DFT results

When Cd₆SSe₅ in Cm, No. 8 is calculated with DFT-PBE, the heat of formation is -0.6 eV atom⁻¹.

When BiO₆Sc₂Ti in R3, No. 146 (with the lattice vectors of TiBiFe₂O₆) is calculated with DFT-PBE, the largest local spin magnetic moment μ_spin is 0.308 μB.

When Fe₆Ge₃LuSi₃ in P6̄m2, No. 187 (non-spin-polarized) is calculated with DFT-r2SCAN (remark: doubtful: it includes the strain energy of another functional's geometry), the E − EFM (reference started ferromagnetic) is 461.7 meV per Fe atom.

When tetragonal SrTiO3 in I4/mcm is calculated with DFT-r2SCAN, the theoretical density is 5.114 g/cm^3, the mean nearest-neighbor separation is 2.099 angstrom, the unit-cell edge length a is 5.518 angstrom, the lattice parameter c is 7.826 angstrom and the closest interatomic contact involving titanium is 1.955 angstrom. Experiment gives SrTiO3 (I4/mcm) a = 5.507, c = 7.796 Å (50 K). Experiment gives SrTiO3 (phase not stated) a density of 5110 kg/m³ (single crystal, cubic m3m).

We ran rev-vdW-DF2 on GeSe in F4̄3m, No. 216 and found that its theoretical density is 4.015 g/cm^3, its mean nearest-neighbor separation is 2.731 angstrom, its unit-cell edge length a is 6.306 angstrom and its closest interatomic contact involving germanium is 2.731 angstrom. As measured, GeSe (orthorhombic, Pnma) has a density of 5.52 g/cm³.

We ran TPSS on a two-dimensional crystal of AuBr (uniaxial strain εyy = +6%, y in-plane and ⊥ shortest lattice vector) and found that its E_strained − E_unstrained is 3.060 meV atom⁻¹ and its uniaxial stress (tension positive) is 0.384 N/m.

We ran RPBE on Br₆Cs₂HfMg in P3̄m1, No. 164 (remark: without LO-TO splitting) and found that its maximum zone-center phonon frequency (no LO-TO splitting) is 273 cm-1.

We ran DFT-HSE06 on a two-dimensional crystal of C (uniaxial strain εyy = -2%, y in-plane and ⊥ shortest lattice vector) (remark: doubtful) and found that its E_vac − EF is 4.2 eV.